Computed values

SrRuRhAs₂ (#119)
functional: r2SCAN
formation energy: -0.86 eV/atom

La₂FeVO₆ (#2)
functional: r2SCAN+U
remark: the magnetic order is undecided
largest atomic moment: 3.43 μB
magnetisation: 0.00 T
lead of parallel spins over the best other order: -13 meV per magnetic atom

Ca₄SnO₆ (#167)
functional: r2SCAN+U
volume: 13.4 Å³/atom

Cs₂ZnMn₂Te₄ (#134)
functional: r2SCAN+rVV10
volume: 34.4 Å³/atom

LiEuF₃ (#62)
functional: r2SCAN
formation energy: -3.70 eV/atom

BaSb₂N₄ (#62)
functional: r2SCAN+rVV10
net magnetic moment: 0.00 μB/atom

Ta₃Ir (#223)
functional: PBE
calculated band gap: 0.00 eV
experiment: band gap = 0 eV (A15, a metal, no gap)

FeTi₂O₄ (#15)
functional: r2SCAN+U
net magnetic moment: 0.29 μB/atom

BaCdOS (#62)
functional: r2SCAN
share of O p in the valence edge: 36 %

K₃W₂Cl₉ (potassium nonachloroditungstate(III)) (#176)
functional: r2SCAN
volume: 26.2 Å³/atom
experiment: volume = 25.86 Å³/atom (diffraction)

half-Heusler MnNiSb (F-43m), transition: Curie
functional: PBE linear response, mean field
mean-field Curie temperature by linear response: 1222 K

YCrI (#164)
functional: r2SCAN+rVV10
net magnetic moment: 0.00 μB/atom

AuIn₂AsTe₂ (#21)
functional: r2SCAN+rVV10
shear modulus: 12 GPa
Young's modulus: 32 GPa

ZrTiAg (I4mm)
functional: r2SCAN
shear modulus: 46 GPa
Young's modulus: 122 GPa

Ni₂Mn₃F₁₀ (#12)
functional: r2SCAN+U
largest atomic moment: 4.27 μB
magnetisation: 0.06 T
lead of parallel spins over the best other order: -24 meV per magnetic atom

Cs₃AsCl₆ (#167)
functional: r2SCAN
calculated least direct gap: 3.83 eV

KVO3 (C2/c)
functional: PBEsol
calculated least direct gap: 3.26 eV
experiment: KVO3 (Pbcm): band gap = 3.1 eV (powder, 295 K, diffuse reflectance)

Co3W4N8 (P63/mmc)
functional: r2SCAN
volume: 10.0 Å³/atom

TiPtBe₂ (#225)
functional: r2SCAN
remark: the magnetic order is undecided
net magnetic moment: 0.04 μB/atom

orthorhombic perovskite CaCoO3 (Pnma)
functional: r2SCAN
formation energy: -1.96 eV/atom

NaSnAs (#186)
functional: r2SCAN
volume: 28.2 Å³/atom

La2Pt2Bi (P4/mbm)
functional: r2SCAN
net magnetic moment: 0.00 μB/atom

Na2Y2SnTe5 (R3m)
functional: HSE06
calculated least direct gap: 2.24 eV

FrFeF₃ (#5)
functional: r2SCAN+U
net magnetic moment: 0.00 μB/atom

Ag₄Mn₃O₈ (#213)
functional: r2SCAN+U
volume: 12.3 Å³/atom

Y₇Fe₁₄Co₈C (#225)
functional: r2SCAN
net magnetic moment: 1.62 μB/atom

LiGd₂TaO₆ (#14)
functional: PBE
formation energy: -3.09 eV/atom

B2 iron monosilicide
functional: PBE
net magnetic moment: 0.00 μB/atom
experiment: FeSi (phase not stated): saturation moment per atom = 0.1 μB (5 K, disordered alloy, per Fe atom, magnetisation measurements)

NaV₂HSe₂ (#12)
functional: HSE06
largest atomic moment: 1.86 μB
magnetisation: 0.00 T

melilite Sr₂CoGe₂O₇
functional: r2SCAN+U
volume: 14.9 Å³/atom
experiment: volume = 14.81 Å³/atom (diffraction)

Mo₃Se₄S₂ (#63)
functional: HSE06
calculated least direct gap: 1.63 eV

HgCdO₂ (#8)
functional: HSE06
volume: 15.7 Å³/atom
experiment: HgCdO2 (C2/m): volume = 15.04 Å³/atom (diffraction)